DFT results

Crystal & Space group & System & Method & Result & experiment \\
\hline
InAl4PAs4 & R3m & +3% biaxial strain in the (0001) plane & GW (G0W0 from r²SCAN) & calculated minimum direct band gap 1.736 eV & - \\
GaAl$_2$As$_2$Sb & Imm2, No. 44 & - & PBEsol+D3(BJ) & calculated minimum direct band gap 1.122 eV & - \\
Ac$_2$O$_3$ & P-3m1, No. 164 & under 16 GPa pressure & DD-r²SCANH & calculated minimum direct band gap 6.016 eV & - \\
K$_3$AgBr$_2$ & I4/mmm, No. 139 & - & HSE06 & calculated minimum direct band gap 2.329 eV & - \\
Na$_2$LiPSe$_4$ & I-4, No. 82 & - & CAM-B3LYP & calculated minimum direct band gap 5.321 eV & - \\
Cu2GaBS4 & I-4 & +1.5% uniaxial strain along [100] & HSE06 & calculated minimum direct band gap 3.053 eV; E(ε) − E(0) 1.001 meV atom⁻¹; tension-positive uniaxial stress 1.304 GPa & - \\
Ca$_4$PAsO & I4mm, No. 107 & - & mBEEF & calculated minimum direct band gap 2.105 eV & - \\
ordered In$_{0.8}$Ga$_{0.2}$P & I-4, No. 82 & uniaxially strained by -1.5% along [100] & r²SCAN & calculated minimum direct band gap 1.190 eV & unstrained In0.8Ga0.2P (alloy, F-43m): band gap = 1.54 eV (single crystal, 300 K, direct, absorption) \\
CaBeF$_4$ & I4$_1$/a, No. 88 & - & HSE06 & calculated minimum direct band gap 10.49 eV & - \\
Mg$_2$C & Fm-3m, No. 225 & biaxially strained by -1.5% in the (001) plane & HSE06 & calculated minimum direct band gap 2.559 eV; E(ε) − E(0) 5.765 meV atom⁻¹; avg. in-plane stress (+ = tension) -4.806 GPa & - \\
rhombohedral KNbO$_3$ & - & (10-10)-plane biaxial strain: +1%, cell clamped out of plane & v2-sregTM & calculated minimum direct band gap 3.496 eV & - \\
CdSO4 & Cmcm & on the lattice of MgSO4 & DSH & calculated minimum direct band gap 8.496 eV & - \\
chalcopyrite ZnSnN2 & I-42d & - & PBE0 & calculated minimum direct band gap 1.795 eV & - \\
Nowotny–Juza LiZnAs & - & - & SCAN+rVV10 & calculated minimum direct band gap 1.135 eV & band gap = 1.5 eV (direct) \\
AcScSeO$_6$ & P312, No. 149 & - & HSE12+SOC & calculated minimum direct band gap 4.464 eV & - \\
Sc2PbSnO6 & R-3 & - & GGA-PBEsol & calculated minimum direct band gap 3.360 eV & - \\
MgZn$_2$O$_3$ & I-4m2, No. 119 & biaxially strained by -1% in the (001) plane & HSE06 & calculated minimum direct band gap 3.160 eV & MgZn2O3 (alloy, P63mc): band gap = 3.99 eV (film, optical transmission) \\
SrInAgSe$_3$ & Cmcm, No. 63 & - & HSE12+SOC & calculated minimum direct band gap 1.082 eV & - \\
CaF2 & Fm-3m & started as fluorite & B3PW91 & calculated minimum direct band gap 9.985 eV & smallest direct gap = 12.1 eV (far-UV reflectance) \\
NaLiBe2Sb2 & P-3m1 & - & HSE06 & calculated minimum direct band gap 2.104 eV & - \\
AgInS2 & P-4m2 & - & r²SCAN & calculated minimum direct band gap 0.648 eV & AgInS2 (chalcopyrite, I-42d): band gap = 1.91 eV (300 K, direct, unpolarised light, photoconductivity) \\
Au$_2$POF$_5$ & Imm2, No. 44 & constrained to the Ag$_2$POF$_5$ lattice & HSE06 & calculated minimum direct band gap 2.478 eV & - \\
CsCd$_4$P$_2$As & P4/mmm, No. 123 & - & HSE06 & calculated minimum direct band gap 1.089 eV & - \\
SrCa2O3 & P-3m1 & at 2 GPa & SOGGA11 & calculated minimum direct band gap 3.847 eV & - \\
AuBO$_2$ & C2/m, No. 12 & constrained to the AgBO$_2$ lattice & HSE12s & calculated minimum direct band gap 2.612 eV & - \\
InGaAl2P2Sb2 & P2 & +2.4% biaxial strain in the (001) plane & M06 & calculated minimum direct band gap 1.214 eV & - \\
MgZnPt$_2$O$_6$ & R3, No. 146 & - & HSE06 & calculated minimum direct band gap 2.620 eV & - \\
Cd5S2Se3 & Imm2 & - & mBJ & calculated minimum direct band gap 2.094 eV & - \\
Li$_2$GeF$_6$ & P-31m, No. 162 & - & HSE06 & calculated minimum direct band gap 8.946 eV & - \\
B2PSb & R3m & +1.5% uniaxial strain along [0001] & HSE06 & calculated minimum direct band gap 1.768 eV & - \\
pseudocubic Si$_3$P$_4$ & P-43m, No. 215 & - & HSEsol & calculated minimum direct band gap 1.048 eV & - \\
Pb$_3$Cd$_2$S$_2$Se$_3$ & R3m, No. 160 & - & GGA-PBEsol & calculated minimum direct band gap 0.574 eV & - \\